First-principles data

With HSE06+D3, we obtain for NaAlP2Se3S3 [P1] a min. optical phonon freq. at Γ (imag. as negative) of 69.67 cm-1. As measured, unstrained WSrO4 (I41/a) has a refractive index of 1.8719 (at 589 nm, along c). With HSE06+BSE, we obtain for scheelite WSrO4 [I41/a] (-0.75% uniaxial strain along [110]) a lowest direct exciton binding energy of 1.797 eV, a spectral position of the lowest-energy bright exciton of 4.606 eV and an index of refraction at 589 nm (excitons included) of 1.949. Calculations on AlRhMo2 [Pmmm] with HISS yield a near-Fermi-level density of states (DOS, window half-width ≈ 0.2 eV) of 0.416 states/eV per atom and an average electron speed at the Fermi level of 5.752 10⁵ m/s. Calculations on Pd3Ti [I4/mmm] with r2SCAN meta-GGA yield a near-Fermi-level density of states (DOS, window half-width ≈ 0.4 eV) of 0.574 states/eV per atom. Calculations on Pd2Mg3Ca2 [C2/m] (+1% biaxial strain in the (001) plane) with PET-OMat-S (machine-learned potential) yield a strain energy of 0.915 meV per atom and an avg. in-plane stress (+ = tension) of 0.611 GPa. Calculations on Sr2TlIO6 [R3] with r2SCAN meta-GGA (remark: doubtful: two programs disagree under PBEsol) yield a hole eff. mass (directional harmonic avg.) of 3.274 m_e. With r2SCAN meta-GGA, we obtain for CuTa2Hf [P4/mmm] a lattice constant a of 2.869 Å, a unit-cell parameter c of 8.441 Å, a calculated density of 14.44 g/cc, a mean distance to the closest neighbouring atom of 2.780 Å and a mean interatomic distance between tantalum and its 13 nearest neighbouring atoms of 2.973 Å. With DFT-LDA, we obtain for Zn2MgSeTe2 [P3m1] an incompressibility of 53 GPa. Calculations on PdFe4V [F-43m] with r2SCAN meta-GGA (remark: doubtful) yield a near-Fermi-level density of states (DOS, window half-width ≈ 0.2 eV) of 0.591 states/eV per atom, a degree of spin polarisation around E_F of -55.50 % and a maximum local spin moment of 2.757 μ_B. Calculations on Zn2CdS2Se [Imm2] with HSE06 hybrid DFT yield a calculated E_g of 2.3 eV. Calculations on IrNbMo2 [P42/mmc] with r2SCAN meta-GGA yield a near-Fermi-level density of states (DOS, window half-width ≈ 0.2 eV) of 1.155 states/eV per atom. Calculations on Zn2RuGa3 [R-3m] with DFT (PBEsol) yield an elastic constant C33 of 248.9 GPa, an elastic constant C44 of 74.76 GPa, a direction-averaged Drude plasma frequency of 4.057 eV, an unscreened plasma energy in the basal plane of 4.124 eV, a free-carrier plasma energy in the c direction of 3.920 eV and a bulk resistivity × MFP, directional mean of 19.30 10⁻¹⁶ Ω m². Calculations on TiMoSi2C4 [P3m1] (at 8 GPa) with optB88-vdW yield a near-Fermi-level density of states (DOS, window half-width ≈ 0.2 eV) of 0.261 states/eV per atom. With DFT (PBEsol), we obtain for Pt2RhSc [P4/mmm] (-2% uniaxial strain along [100]) an atomic volume of 15 Å³/atom. Calculations on GaNaSSe [I212121] with DFT (PBEsol) yield a polycrystalline transverse sound velocity of 1.700 km/s and an elastic-constant Debye temperature T_D of 197.0 K. Measurements on BaSe3 (P-421m) find a density of 5.52 g/cm³ (BaS3 type, X-ray powder diffraction) and a = 7.28, c = 4.25 Å (powder, Guinier X-ray diffraction). Calculations on BaSe3 [P-421m] with DFT (PBEsol) yield a calculated density of 5.771 g/cc, a mean distance to the closest neighbouring atom of 2.627 Å, a lattice constant a of 7.218 Å, a unit-cell parameter c of 4.134 Å and a mean first-shell distance at the Se site of 2.877 Å.